First-principles data

Bi2Se2S (C2/m)
functional: LDA
computed band gap: 0.33 eV

Hf2PdAu3 (P4mm)
functional: PBEsol
density of states within about 0.4 eV of the Fermi level: 0.317 states/eV per atom

Mo2VReS8 (Imm2)
functional: DSH
computed band gap: 1.05 eV

La5Au (P4/mmm), Ca-for-La substitution (next to 12 La), 1 in 20
functional: r2SCAN
lattice constant a: 3.838 Å
lattice constant c: 13.75 Å
mean distance from the doped site to its 12 nearest neighbours: 3.875 Å
change in volume per atom: 1.242 %

SrGeF (C2/m)
functional: LDA
electron effective mass: 0.06 m_e

AgAlO2 (Pna21), Y-for-Ag substitution, 1 in 8
functional: r2SCAN0
remark: doubtful
computed widest gap near the Fermi level: 1.933 eV
observed: AgAlO2 (Pna21): optical gap = 2.8 eV (give or take 0.1, at an unstated temperature, by diffuse reflectance, on a powder)

Sc2ZrGa9 (P4/mmm)
functional: mBEEF
density of states within about 0.4 eV of the Fermi level: 0.382 states/eV per atom

In3Ga2As2Sb3 (I-4m2)
functional: SevenNet-0 (machine-learned potential)
elastic constant C44: 18.77 GPa
Poisson's ratio (Hill average): 0.331
Vickers hardness (empirical estimate): 2.312 GPa
longitudinal speed of sound in a polycrystal: 3.368 km/s
transverse speed of sound in a polycrystal: 1.693 km/s
elastic Debye temperature: 179.8 K

Co2NiAl (R3m), Ru-for-Co substitution (next to 9 Co and 3 Ni), 25% Ru
functional: MS1
density of states within about 0.4 eV of the Fermi level: 0.744 states/eV per atom
spin polarisation near the Fermi level: -6.94 %
net spin moment of the cell: 5.224 μB
largest spin moment on one atom: 1.780 μB

HfTaV2S8 (P2/m), sheet, 1 layer
functional: LDA
magnetic moment: 0.21 μB/atom

Sc4AuGa3 (P4/mmm)
functional: SevenNet-l3i5 (machine-learned potential)
formation energy: -0.68 eV/atom

MgYAl4 (10-10) (P-3m1), 9.5 Å film
functional: r2SCAN
surface energy: 1.06 J/m2